DFT results

Task: estimate the r2SCAN result for RbCuO2 (Cmcm).
Answer: bulk modulus K 39 GPa

Task: estimate the r2SCAN result for TiMnSr3O7 (Cmcm).
Answer: bulk modulus K 155 GPa

Q: What does r2SCAN give for ZnMg5O6 (C2/m)?
A: The bulk modulus K is 171 GPa.

Task: estimate the r²SCAN+rVV10 result for AgSbTe (C2/m).
Answer: bulk modulus K 36 GPa

In experiments on SrSiO3 (Pm-3m), the bulk modulus is 211 GPa (diamond-anvil cell P-V data).
Q: What does r2SCAN give for α-strontium metasilicate (C2/c)?
A: The bulk modulus K is 80 GPa.

Task: estimate the r2SCAN result for BiLa4Te3 (I4/mmm).
Answer: bulk modulus K 56 GPa

Q: What does r²SCAN+rVV10 give for Bi7Ga8Sb (F-43m)?
A: The bulk modulus K is 46 GPa.

Q: What does r2SCAN give for Sc4H7 (P-43m)?
A: The bulk modulus K is 95 GPa.

Task: estimate the r2SCAN result for Ti3GeN2 (P63/mmc).
Answer: bulk modulus K 210 GPa

Task: estimate the r2SCAN result for YCuTe2 (P2/m).
Answer: bulk modulus K 47 GPa

Task: estimate the r2SCAN result for MgCN2 (R-3m).
Answer: bulk modulus K 106 GPa

Task: estimate the r2SCAN result for V5Ge2B (I4/mcm).
Answer: bulk modulus K 202 GPa

Q: What does r2SCAN give for Ho3AlC3 (Pnma)?
A: The bulk modulus K is 123 GPa.

Task: estimate the r2SCAN result for TiLa2N3 (Cmcm).
Answer: bulk modulus K 141 GPa

Task: estimate the r2SCAN result for Heusler SnMnNi2 (Fm-3m).
Answer: bulk modulus K 153 GPa

Task: estimate the r2SCAN result for Cu2YP2 (P-3m1).
Answer: bulk modulus K 111 GPa

Task: estimate the r²SCAN+rVV10 result for K2TeCl6 (potassium hexachlorotellurate) (P21/c).
Answer: bulk modulus K 15 GPa

Q: What does r2SCAN give for orthorhombic yttrium indium oxide?
A: The bulk modulus K is 165 GPa.

Q: What does r2SCAN give for InMg2BiO6 (R3)?
A: The bulk modulus K is 147 GPa.

Q: What does r²SCAN+rVV10 give for HgRbSb (P63/mmc)?
A: The bulk modulus K is 26 GPa.

Task: estimate the r2SCAN result for Sn2In2Rh3 (C2/m).
Answer: bulk modulus K 99 GPa

Task: estimate the r2SCAN result for Sr3NpO6 (R-3).
Answer: bulk modulus K 92 GPa

Q: What does r²SCAN+U give for CrGaF6 (R-3)?
A: The bulk modulus K is 43 GPa.

Q: What does r2SCAN give for Kurrol's salt (sodium metaphosphate) (P21/c)?
A: The bulk modulus K is 41 GPa.